Calculated properties

Task: estimate the DFT (PBEsol) result for Ruddlesden-Popper Sr2TiO4 (I4/mmm) (-0.75% biaxial strain in the (100) plane).
Answer: minimum optical phonon frequency ω_min at the Γ point (imaginary modes negative) 115.5 cm⁻¹

Q: What does DFT (PBEsol) give for monoclinic GaInN2 (Cm) (-2.25% biaxial strain in the (010) plane, other dimensions held)?
A: The calculated direct gap Eg,dir is 0.672 eV.
Experiment gives In0.5Ga0.5N (alloy, wurtzite, P63mc) a band gap of 1.75 eV (film, 295 K, optical absorption).

Q: What does optB88-vdW give for tetragonal ZnCdCa2O4 (P4/mmm)?
A: The ΔEf is -2.4 eV/atom.

Q: What does MACE-MPA-0 (machine-learned potential) give for cubic CdAu2Pr (Fm-3m) (+2.25% biaxial strain in the (001) plane) (remark: not the ground state)?
A: The elastic strain energy is 4.754 meV/atom and the mean in-plane stress σ∥ (positive = tensile) is 1.500 GPa.

Q: What does WC give for rhombohedral lithium niobate (R3c) (started as R3c) (remark: doubtful: it includes the strain energy of another functional's geometry)?
A: The total energy with respect to the R-3 structure is -21.58 meV/atom.

Q: What does DFT-LDA give for a two-dimensional structure of SnSeS?
A: The calculated electronic band gap is 0.8 eV.

Task: estimate the PET-OMat-S (machine-learned potential) result for LiCuCl2 (P3m1).
Answer: mean atomic volume 20 Å³ per atom

Task: estimate the DFT (PBEsol) result for monoclinic NbTaC2 (C2/m) (+0.8% uniaxial strain along [001]).
Answer: mean atomic volume 11 Å³ per atom

Task: estimate the BLYP result for tetragonal Al3NiRhCo (P4mm) (on the lattice of IrRhNiAl3).
Answer: average DOS within approximately ±0.2 eV of the Fermi level 0.448 states/eV per atom, near-EF spin polarization 10.93 % and highest spin magnetic moment among all atomic sites 0.519 μ_B

Task: estimate the r2SCAN meta-GGA result for monoclinic Al7Pt4Co (P2/m) (at 4 GPa).
Answer: mean atomic volume 16 Å³ per atom

Q: What does GW (G0W0@PBE) give for zinc blende ZnS (+2% biaxial strain in the (001) plane)?
A: The calculated direct gap Eg,dir is 3.332 eV.
Experimentally, ZnS (sphalerite, F-43m) has a band gap of 3.8 eV (p-type).

Task: estimate the DFT (PBE) result for orthorhombic Bi2Te3 (bismuth telluride) (Pnma).
Answer: electron band mass 0.19 m_e
In experiments on Bi2Te3 (tetradymite, R-3m), the electron mass is 0.58 m_e (density-of-states).